Computed values

r²SCAN+rVV10 run on monoclinic ordered Ba₀.₅Sr₀.₅TiO₃ [#8] finished: calculated smallest direct gap = 2.741 eV; vs experiment: Ba0.5Sr0.5TiO3 (alloy, Pm-3m): smallest direct gap 3.96 eV (film, optical transmittance)